In2Al3GaAs4P2 (#8), pressure: 1 GPa by GW (G0W0@r2SCAN) => calculated smallest valence-to-conduction band gap at the same k-point 1.605 eV
CdPbSSe (#156), fixed CdHgSSe cell by r2SCAN+rVV10 => calculated smallest valence-to-conduction band gap at the same k-point 1.298 eV
methane (CH4) (#217) by DD-RSH-CAM => calculated smallest valence-to-conduction band gap at the same k-point 13.02 eV
CsH2I (#59) by HSE06+D3 => calculated smallest valence-to-conduction band gap at the same k-point 5.530 eV
TiZr4S3Se7 (#156) by HSE12s => calculated smallest valence-to-conduction band gap at the same k-point 1.069 eV
Pb3ZnSTe2Se (#6), +2.4% [001] uniaxial strain by HSE03 => calculated smallest valence-to-conduction band gap at the same k-point 1.162 eV
ordered In0.25Al0.75N (#156), pressure: 16 GPa by TASK => calculated smallest valence-to-conduction band gap at the same k-point 2.448 eV
FeSi-type ruthenium monosilicide (#198), (111)-plane biaxial strain: -2% by PBE0 (remark: doubtful) => calculated smallest valence-to-conduction band gap at the same k-point 1.399 eV [measured: unstrained RuSi (P213): band gap 0.26 eV (electrical transport)]
ZnHg4Se2Te3 (#119) by HISS => calculated smallest valence-to-conduction band gap at the same k-point 0.500 eV, reciprocal of the direction-averaged inverse hole effective mass 0.102 m_e
Hf2SnPtSe8 (#156) by MS1 => calculated smallest valence-to-conduction band gap at the same k-point 1.202 eV
Ba2InBiO6 (Fm-3m) by B1WC => calculated smallest valence-to-conduction band gap at the same k-point 1.046 eV
GeTiO4 (#9), (100)-plane biaxial strain: -2% by GW (G0W0@r2SCAN) (remark: doubtful: the step to a band edge, which was taken from another method's bands, may not hold here) => calculated smallest valence-to-conduction band gap at the same k-point 7.076 eV